formula & symmetry & case & functional & remark & highest zone-center phonon [cm⁻¹] & lab value \\
\hline
HgSnS & Pmn21 & - & GGA-PBEsol & without LO-TO splitting & 247 & - \\
V$_{2}$Se & P4/nmm & - & HSE06+D3(BJ) & without LO-TO splitting & 356 & - \\
KRhF6 & R-3 & - & SevenNet-0 (machine-learned potential) & without LO-TO splitting & 584 & - \\
Co2C & Pnnm & -1.2% uniaxial strain along [100] & MACE-MPA-0 (machine-learned potential) & without LO-TO splitting & 502 & - \\
ZnRh2Ga & Fm-3m & - & N12 & without LO-TO splitting & 211 & - \\
La$_{2}$O$_{2}$Se & P-3m1 & - & GGA-PBEsol & without LO-TO splitting & 387 & - \\
BaMgSe2 & P63/mmc & - & SG4 & without LO-TO splitting & 275 & - \\
LiO2Cl & Cmcm & at 3 GPa & HSE06+D3 & without LO-TO splitting & 902 & - \\
InGa$_{3}$As$_{4}$ & I-42m & at 1.5 GPa & GGA-PBEsol & without LO-TO splitting & 272 & - \\
Lu2S3 & Pnma & on the lattice of Sb2S3 & rVV10 & without LO-TO splitting & 296 & Lu2S3 (R-3c): highest zone-centre phonon 312 cm⁻¹ (doped, highest Raman peak) \\
Au$_{2}$AgZn & P4/mmm & - & r²SCAN & without LO-TO splitting & 169 & - \\
GaAl$_{5}$PAs$_{5}$ & P3m1 & - & PET-OMAD-S (machine-learned potential) & without LO-TO splitting & 427 & - \\